crystal & symmetry & case & measured & functional & remark & result \\
\hline
BaPt & Fm-3m & - & BaPt (P63/mmc): volume 30.01 Å³/atom (293 K, diffraction) & r2SCANh & - & volume 33 Å³/atom \\
ordered Ga0.5Al0.5F3 & No. 148 & - & - & r²SCAN & without LO-TO splitting & highest zone-center phonon frequency 681 cm-1 \\
ordered Ge0.125Si0.875C & No. 164 & - & - & r²SCAN & - & formation energy -0.2 eV/atom \\
orthorhombic gadolinium aluminate & - & temperature: 300 & - & r²SCAN & - & share of the heat-carrying phonons' scattering that is by four-phonon collisions at 300 K by the Boltzmann equation in r2SCAN 4.0 %; free path beyond which half of the heat is carried at 300 K by the Boltzmann equation in r2SCAN 90.8 nm \\
scandium hafnium carbide (ScHf5C6) & No. 123 & - & - & r²SCAN & - & density 11.16 g/cm³; energy above competing phases 36 meV/atom; cohesive energy 7.76 eV/atom; states at Fermi level 0.22 per eV per atom \\
As3BNb4 & No. 194 & spin-orbit: if heavy & - & linear response in r2SCAN & - & electron-phonon coupling λ in r2SCAN, with any correction for spin-orbit coupling 0.18 \\
thallium nickel oxide (Tl2Ni2O7) & No. 74 & - & - & AMSET without the carriers' screening of phonons (r2SCAN's bands fitted to HSE06's, with spin-orbit coupling) & - & mobility of electrons at 900 K by AMSET 1 cm²/(V s); peak power factor with electrons at 900 K by AMSET 4.4 μW/(cm K²); Seebeck coefficient with 10¹⁹ electrons per cm³ at 900 K by AMSET -644 μV/K; peak figure of merit with electrons at 900 K for an assumed lattice 0.37; mobility of electrons at 900 K by AMSET along the second-best axis 0.0 cm²/(V s); rate at which polar phonons scatter electrons in the pure crystal at 900 K 677.4 per ps \\
mercury telluride (HgTe2) & No. 113 & - & - & r2SCAN+rVV10 & - & shear modulus 13 GPa; Young's modulus 33 GPa \\